Simulation summary

- TaWN2 in Imm2: DFT (PBEsol) calculated energy gap 0.00 eV
- SnSi5 in C2/m, No. 12, -3% biaxial strain in the (100) plane: DFT-LDA strain energy 20.24 meV atom⁻¹, avg. in-plane stress (+ = tension) -4.700 GPa
- GeSSe, two-dimensional (2D) nanosheet: HSE06@PBE (remark: doubtful) electron affinity χ 5.39 eV
- Pb3C2Ge in Cmc21, No. 36: PET-OMAD-S (machine-learned potential) (remark: without LO-TO splitting) highest optical phonon frequency at Γ 518 cm-1
- MnIn2TiO6 in P-6m2, No. 187, -3% uniaxial strain along [11-20], other dimensions held: DFT-LDA largest on-site spin moment 3.031 Bohr magnetons, axial stress under uniaxial loading (tensile positive) -9.782 GPa
- AlNbSe2Te2 in P-6m2, No. 187: r2SCAN+D3(BJ) volume per atom 24.0 Å³ per atom
- potassium molybdate (K2MoO4) in Fd-3m, No. 227: HSE06@PBE calculated smallest direct gap 6.483 eV
- BaSrZr2O6 in Pmm2, No. 25, -2.4% uniaxial strain along [001]: rigid-ion Morse (force field) (remark: doubtful) strain energy 10.50 meV atom⁻¹, axial stress under uniaxial loading (tensile positive) -10.06 GPa
- CdGeI4 in Pm, No. 6, -0.75% uniaxial strain along [010]: PBE+D3(BJ) lattice constant a 7.311 angstrom, b 4.204 angstrom, unit-cell parameter c 20.64 angstrom, mass per unit volume 5.440 g/cm^3, average distance from each atom to its closest neighbor 2.997 angstrom, shortest center-to-vertex distance in the I coordination polyhedron 2.995 angstrom
- L21 TiNi2Ga: rev-vdW-DF2 volume per atom 12.5 Å³ per atom [observed: volume = 12.71 Å³/atom (diffraction)]
- Pt2Ni2GeSi3 in Pm, No. 6, +3.6% uniaxial strain along [001]: DFT (PBE) calculated energy gap 0.00 eV
- SnGe7Si2 in R3m, No. 160, -2% biaxial strain in the (0001) plane: optB88-vdW calculated energy gap 0.00 eV
- Na3LiI4 in P-43m, No. 215: DFT (PBE) ν_VRH 0.403, vL (polycrystal) 2.275 km s⁻¹, transverse wave speed cT in a polycrystalline solid 0.917 km s⁻¹, Debye temperature from elastic constants 88.57 K
- Mn2Fe4CdPb in R-3m: DFT-LDA density of states within about 0.2 eV of the Fermi energy 1.449 states/eV per atom, spin polarization P close to the Fermi level -35.17 %, largest on-site spin moment 2.491 Bohr magnetons
- manganese(II) oxide (MnO) in R-3m, No. 166: DFT (PBE) lattice constant a 3.185 angstrom, unit-cell parameter c 7.455 angstrom, mass per unit volume 5.396 g/cm^3, average distance from each atom to its closest neighbor 2.219 angstrom, shortest center-to-vertex distance in the Mn coordination polyhedron 2.219 angstrom, longest Mn–neighbour distance in the first coordination sphere 2.219 angstrom [observed: a = 4.45 Å (NaCl type, rhombohedrally distorted); MnO (Fm-3m): density = 5.43 g/cm³ (293 K)]
- Rb2Cu2Cl3Br3 in Cm, No. 8, on the lattice of Cs2Cu2Cl3Br3: DFT (PBEsol) (remark: doubtful) density of states within about 0.2 eV of the Fermi energy 0.415 states/eV per atom, spin polarization P close to the Fermi level -33.65 %